Computed values

According to rVV10, SnSb2Te4 (space group R-3m) (-1.5% uniaxial strain along [1-100]) (remark: without LO-TO splitting) has a highest phonon wavenumber at q = 0 (without LO–TO splitting) of 155 cm^-1. When unstrained SnSb2Te4 (R-3m) is measured, the highest zone-centre phonon is 160.9 cm⁻¹ (Raman scattering).
According to r²SCAN+rVV10, Cd2MnI5Cl (space group Cm, #8) (+3% uniaxial deformation along [100]) has a volume per atom of 34.2 Å3/atom.
According to r²SCAN+SOC, Zr3ScAu4 (space group I4mm, #107) has a calculated E_g of 0.00 eV.
At the PET-OMat-S (machine-learned potential) level, La2BiSb (space group P4/mmm, #123) shows a ΔH_f of -1.15 eV per atom.
According to DFT (PBEsol), In4GeBi2S (space group I-42m, #121) has a modulus of rigidity (Hill average) of 15.57 GPa, a VRH Young's modulus of 41.45 GPa, a C11 of 54.59 GPa, a C12 of 34.33 GPa, a C13 of 33.58 GPa and a C33 of 56.11 GPa.
At the HSE12 level, CaAuInGa (space group C2/m) (at 1.5 GPa) shows a volume per atom of 21.3 Å3/atom.
At the DFT (PBEsol) level, zinc blende ZnO (sheared by +1.12% between the [001] and [110] axes) shows a calculated E_g of 0.57 eV. Experimentally, unstrained ZnO (zinc blende, F-43m) has a band gap of 3.27 eV.
According to DFT (PBEsol), YPt2In (space group Fm-3m, #225) (remark: without LO-TO splitting) has a highest phonon wavenumber at q = 0 (without LO–TO splitting) of 181 cm^-1.
According to DFT (PBEsol), HfNbO4 (space group I-4m2) (at 12 GPa) has a ρλ along the c-axis of 21.24 10⁻¹⁶ Ω m².
According to r²SCAN+D3(BJ), Zr2Pt2Se7Te (space group P3m1, #156) (+0.5% uniaxial deformation along [1-100]) has a mean lateral strain ε_lat of -0.190 %.
According to PET-OMat-S (machine-learned potential), GaAs (space group P42/mnm, #136) ((001) plane strained biaxially by +2.4%) has a volume per atom of 26.1 Å3/atom. In the lab, unstrained GaAs (F-43m) shows a volume of 22.59 Å³/atom (diffraction).
At the DFT (r2SCAN) level, SrLaNS (space group R3m, #160) (at the lattice parameters of CaLaNS) shows a mean NN distance of 2.651 Å and a ⟨d_NN⟩ (Sr site, 6-fold coordination) of 2.808 Å.
At the DFT (r2SCAN) level, zinc-blende GaN (space group F-43m) (-3% biaxial strain in the (110) plane) shows a strain energy E_s of 28.49 meV/atom and a mean biaxial stress (tension positive) of -13.38 GPa.
According to DFT (r2SCAN), Rb4ClBr3 (space group Pm-3m, #221) (+1.2% uniaxial deformation along [110]) has a strain energy E_s of 0.249 meV/atom and a uniaxial tensile stress (negative in compression) of 0.165 GPa.
According to r²SCAN+D3(BJ)-ATM+SOC, Mo2GeSi3 (space group P4/nmm, #129) has a ΔH_f of -0.40 eV per atom.
At the PET-OMAD-S (machine-learned potential) level, Ta5Ge (space group Cmmm) shows a ΔH_f of -0.12 eV per atom.